DFT results

vdW-DF-cx gives InBNSb (Cm) a formation energy from the elements of 0.05 eV atom⁻¹.
DFT-PBEsol predicts that C7Sn (P3m1) has a lowest zone-center optical phonon frequency (negative if imaginary) of 47.60 1/cm.
EAM (force field) gives Ni3Al4 (C2/m) (+2.25% shear strain between [001] and [010]) a strain-induced change in total energy of 1.063 meV atom⁻¹ and a shear stress of 1.088 GPa.
DFT-PBEsol predicts that ordered Ge0.25Si0.75O2 (C2/m) (+2% biaxial strain in the (100) plane, other dimensions held) (remark: without LO-TO splitting) has a maximum zone-center phonon frequency (no LO-TO splitting) of 852 1/cm.
DFT-PBEsol predicts that Nb6W (Fmmm) has a cell volume per atom of 17.1 A^3/atom.
WC predicts that ordered LiTa0.5Nb0.5O3 (R-3) has a theoretical bandgap energy of 2.71 eV.
r2SCAN+SOC gives PbCdSe2 (P3m1) (remark: doubtful) a direction-averaged hole mass mh (harmonic mean) of 0.456 m₀.
r2SCAN+D3(BJ) predicts that Ge2CO6 (C222) (remark: doubtful: it includes the strain energy of another functional's geometry) has a formation energy from the elements of -1.35 eV atom⁻¹.
GFN1-xTB (tight binding) predicts that wurtzite GaP has a cell volume per atom of 22.5 A^3/atom. As measured, GaP (F-43m) has a volume of 20.24 Å³/atom (diffraction).
DFT (LDA) predicts that Ni2CdO4 (Fd-3m) (remark: doubtful: the average over energy may be far from the value at the Fermi level itself, and can even change the other way) has an average DOS within approximately ±0.4 eV of the Fermi level of 0.599 states/eV per atom and a spin polarization around the Fermi energy of 54.94 %.
DFT-PBE gives cubic BiF3 a cell volume per atom of 12.1 A^3/atom. In the lab, it shows a volume of 12.10 Å³/atom (295 K, diffraction).
DFT-PBE gives Al2CoIr (P4/mmm) a formation energy from the elements of -0.78 eV atom⁻¹.
DFT-PBEsol gives Nb2O5 (P2/m) a relative energy E_rel (reference: I4/mmm structure) of -121.4 meV atom⁻¹.
HSE06@PBE predicts that SnSiO4 (Cmmm) (+1.6% biaxial strain in the (100) plane) has a theoretical minimum direct band gap of 3.376 eV.
vdW-DF2 predicts that NaK5S3 (P-62m) has a theoretical minimum direct band gap of 1.113 eV.
DFT-PBE gives antiperovskite RhFe3N (+0.5% biaxial strain in the (001) plane) a crystallographic density Dx of 8.244 g/cc, a mean nearest-neighbor separation of 2.084 Å, a minimum first-shell distance around Fe of 1.916 Å, a d_max from Fe to its first coordination shell of 1.933 Å and an out-of-plane strain normal to (001) of -0.396 %.